Calculated properties

Li₂CdSiO₄ (space group Pmn2₁) by GW (G0W0@r2SCAN) → calculated bandgap energy 5.64 eV
L12 HoAl₃ by r2SCAN → volume per atom 18.8 Å³ per atom; vs experiment: HoAl3 (R-3m): volume = 18.98 Å³/atom (diffraction)
GeB₂S₄ (space group Cccm) by r2SCAN → density of states effective mass for electrons 1.4 m₀, electron effective density of states (Nc) at 300 K 4e+19 cm⁻³, splitting between the lowest and second-lowest conduction bands 0.06 eV, effective mass of a hole (m*h) 0.59 m₀, hole DOS effective mass 1.6 m₀, Nv at 300 K 5.3e+19 cm⁻³
C₂H₅N₄O₃PZn (space group P2₁/c) by r2SCAN+rVV10 → E_f -0.76 eV atom⁻¹